We ran r²SCAN on NiAl15Ge16O48 in C2 and found that its largest atomic magnetic moment is 0.85 μB, its saturation magnetisation μ_0M_s is 0.01 T and its ferromagnetic stabilization energy relative to the lowest competing magnetic order is 486 meV per magnetic atom.
We ran r2SCAN+U on Fe2Te4O11 in P21/c and found that its largest atomic magnetic moment is 3.96 μB, its saturation magnetisation μ_0M_s is 0.00 T and its ferromagnetic stabilization energy relative to the lowest competing magnetic order is -18 meV per magnetic atom.
We ran r²SCAN on infinite-layer NdNiO₂ (remark: 4f moments left out) and found that its largest atomic magnetic moment is 0.98 μB, its saturation magnetisation μ_0M_s is 0.00 T, its magnitude of the spin polarization at the Fermi level is 0.00 % and its ferromagnetic stabilization energy relative to the lowest competing magnetic order is -65 meV per magnetic atom.
When 3R-cuprous chromite is calculated with r2SCAN+U+rVV10, the largest atomic magnetic moment is 2.42 μB, the saturation magnetisation μ_0M_s is 0.00 T and the ferromagnetic stabilization energy relative to the lowest competing magnetic order is -10 meV per magnetic atom. Experiment gives CuCrO2 (R-3m) an ordered moment of 2.8 μB (for Cr, give or take 0.2, the largest moment of an elliptical helix, at 5 K, by neutron diffraction, on a single crystal).
When orthorhombic Ni₅Pd in #65 is calculated with r²SCAN, the largest atomic magnetic moment is 0.86 μB, the saturation magnetisation μ_0M_s is 0.71 T, the magnitude of the spin polarization at the Fermi level is 77 % and the ferromagnetic stabilization energy relative to the lowest competing magnetic order is 82 meV per magnetic atom.
When monoclinic Rb₃GdBr₆ in #15 is calculated with r²SCAN (remark: the magnetic order is undecided), the largest atomic magnetic moment is 6.97 μB, the saturation magnetisation μ_0M_s is 0.21 T and the ferromagnetic stabilization energy relative to the lowest competing magnetic order is 0.0 meV per magnetic atom.
We ran r²SCAN on monoclinic Dy₅Mo₂O₁₂ in #12 (remark: 4f moments left out; the magnetic order is undecided) and found that its largest atomic magnetic moment is 0.20 μB, its saturation magnetisation μ_0M_s is 0.05 T and its ferromagnetic stabilization energy relative to the lowest competing magnetic order is 0.0 meV per magnetic atom.
When cubic Cd₂₄Be₇CrSe₃₂ in #215 is calculated with r2SCAN+rVV10 (remark: the magnetic order is undecided), the largest atomic magnetic moment is 3.39 μB and the saturation magnetisation μ_0M_s is 0.03 T.
When rhombohedral FeV₁₅Si₈O₅₆ in #146 is calculated with r²SCAN (remark: the magnetic order is undecided), the largest atomic magnetic moment is 2.16 μB, the saturation magnetisation μ_0M_s is 0.03 T and the ferromagnetic stabilization energy relative to the lowest competing magnetic order is 0.0 meV per magnetic atom.
We ran r²SCAN on tetragonal Zr₂TcSi₂ in #127 (remark: the magnetic order is undecided) and found that its largest atomic magnetic moment is 0.22 μB, its saturation magnetisation μ_0M_s is 0.03 T, its magnitude of the spin polarization at the Fermi level is 35 % and its ferromagnetic stabilization energy relative to the lowest competing magnetic order is 1 meV per magnetic atom.
We ran r²SCAN on Gd3V2N6 in I4/mmm (remark: the magnetic order is undecided) and found that its largest atomic magnetic moment is 6.90 μB, its saturation magnetisation μ_0M_s is 0.00 T, its magnitude of the spin polarization at the Fermi level is 0.00 % and its ferromagnetic stabilization energy relative to the lowest competing magnetic order is -5 meV per magnetic atom.
We ran HSE06 on hexagonal TiMoN₂ in #194 and found that its largest atomic magnetic moment is 0.21 μB and its saturation magnetisation μ_0M_s is 0.15 T.
We ran r²SCAN on tetragonal Fe₃CoAl₄ in #123 and found that its largest atomic magnetic moment is 2.18 μB, its saturation magnetisation μ_0M_s is 0.00 T, its magnitude of the spin polarization at the Fermi level is 0.00 % and its ferromagnetic stabilization energy relative to the lowest competing magnetic order is -48 meV per magnetic atom.
We ran r2SCAN+rVV10 on tetragonal Sr₃CdO in #123 and found that its largest atomic magnetic moment is 0.19 μB, its saturation magnetisation μ_0M_s is 0.00 T, its magnitude of the spin polarization at the Fermi level is 0.00 % and its ferromagnetic stabilization energy relative to the lowest competing magnetic order is -26 meV per magnetic atom.
We ran r2SCAN+U on monoclinic ScTi₂O₅ in #9 and found that its largest atomic magnetic moment is 0.62 μB, its saturation magnetisation μ_0M_s is 0.13 T and its ferromagnetic stabilization energy relative to the lowest competing magnetic order is 1 meV per magnetic atom.
When hexagonal MgTi₅Ga₃ in #193 is calculated with r²SCAN (remark: the magnetic order is undecided), the largest atomic magnetic moment is 0.32 μB, the saturation magnetisation μ_0M_s is 0.00 T, the magnitude of the spin polarization at the Fermi level is 0.00 % and the ferromagnetic stabilization energy relative to the lowest competing magnetic order is -1 meV per magnetic atom.
When tetragonal CaMnFeGe₂ in #129 is calculated with r²SCAN, the largest atomic magnetic moment is 3.65 μB, the saturation magnetisation μ_0M_s is 0.00 T, the magnitude of the spin polarization at the Fermi level is 0.00 % and the ferromagnetic stabilization energy relative to the lowest competing magnetic order is -109 meV per magnetic atom.
When monoclinic Sc₄V₂₃Ge₂₄Sb in #5 is calculated with r²SCAN, the largest atomic magnetic moment is 0.40 μB, the saturation magnetisation μ_0M_s is 0.00 T and the magnitude of the spin polarization at the Fermi level is 4 %.
We ran r2SCAN+U on rhombohedral CaCu₃V₄O₁₂ in #148 and found that its largest atomic magnetic moment is 0.77 μB, its saturation magnetisation μ_0M_s is 0.06 T and its magnitude of the spin polarization at the Fermi level is 100 %.
When rhombohedral Fe₄Al₃ in #166 is calculated with r²SCAN, the largest atomic magnetic moment is 2.63 μB, the saturation magnetisation μ_0M_s is 1.25 T, the magnitude of the spin polarization at the Fermi level is 45 % and the ferromagnetic stabilization energy relative to the lowest competing magnetic order is 15 meV per magnetic atom.
We ran r²SCAN on Fe3Al2 in R-3m and found that its largest atomic magnetic moment is 2.34 μB, its saturation magnetisation μ_0M_s is 1.09 T, its magnitude of the spin polarization at the Fermi level is 22 % and its ferromagnetic stabilization energy relative to the lowest competing magnetic order is 4 meV per magnetic atom.
When tetragonal Eu₂Y in #139 is calculated with r2SCAN+rVV10, the largest atomic magnetic moment is 7.25 μB, the saturation magnetisation μ_0M_s is 0.00 T, the magnitude of the spin polarization at the Fermi level is 0.00 % and the ferromagnetic stabilization energy relative to the lowest competing magnetic order is -57 meV per magnetic atom.
When monoclinic IrWO₆ in #14 is calculated with r²SCAN, the largest atomic magnetic moment is 0.62 μB, the saturation magnetisation μ_0M_s is 0.00 T, the magnitude of the spin polarization at the Fermi level is 0.00 % and the ferromagnetic stabilization energy relative to the lowest competing magnetic order is -84 meV per magnetic atom.
When FePd6In in P4/mmm is calculated with r²SCAN, the largest atomic magnetic moment is 3.58 μB, the saturation magnetisation μ_0M_s is 0.44 T, the magnitude of the spin polarization at the Fermi level is 29 % and the ferromagnetic stabilization energy relative to the lowest competing magnetic order is 38 meV per magnetic atom.
When monoclinic Ca₇TiSn₄Se₁₆ in #12 is calculated with r²SCAN, the largest atomic magnetic moment is 0.96 μB, the saturation magnetisation μ_0M_s is 0.00 T and the ferromagnetic stabilization energy relative to the lowest competing magnetic order is -20 meV per magnetic atom.
When trigonal CoAs₂O₆ in #162 is calculated with r2SCAN+U, the largest atomic magnetic moment is 2.67 μB, the saturation magnetisation μ_0M_s is 0.00 T and the ferromagnetic stabilization energy relative to the lowest competing magnetic order is -7 meV per magnetic atom. In the lab, CoAs2O6 (P-31m) shows an ordered moment of 2.66 μB (for Co, low-temperature neutron powder diffraction).
When NaFeN in P63mc is calculated with r²SCAN, the largest atomic magnetic moment is 2.85 μB, the saturation magnetisation μ_0M_s is 0.00 T and the ferromagnetic stabilization energy relative to the lowest competing magnetic order is -396 meV per magnetic atom.
When rhombohedral GaCr(BO₃)₂ in #148 is calculated with r²SCAN, the largest atomic magnetic moment is 2.46 μB, the saturation magnetisation μ_0M_s is 0.41 T and the ferromagnetic stabilization energy relative to the lowest competing magnetic order is 1 meV per magnetic atom.
We ran r²SCAN on orthorhombic Sr₇Ge₃O₂ in #65 and found that its largest atomic magnetic moment is 0.17 μB, its saturation magnetisation μ_0M_s is 0.00 T, its magnitude of the spin polarization at the Fermi level is 0.00 % and its ferromagnetic stabilization energy relative to the lowest competing magnetic order is -17 meV per magnetic atom.
We ran r2SCAN+U on tetragonal Zr₇WMo₈O₃₂ in #121 and found that its largest atomic magnetic moment is 1.32 μB, its saturation magnetisation μ_0M_s is 0.42 T and its ferromagnetic stabilization energy relative to the lowest competing magnetic order is 2 meV per magnetic atom.
We ran r²SCAN on orthorhombic Ta₃Co₅ in #63 (remark: the magnetic order is undecided) and found that its largest atomic magnetic moment is 1.67 μB, its saturation magnetisation μ_0M_s is 0.00 T, its magnitude of the spin polarization at the Fermi level is 0.00 % and its ferromagnetic stabilization energy relative to the lowest competing magnetic order is -3 meV per magnetic atom.
We ran r²SCAN on orthorhombic Li₂MnN₂ in #72 and found that its largest atomic magnetic moment is 1.55 μB and its saturation magnetisation μ_0M_s is 0.00 T.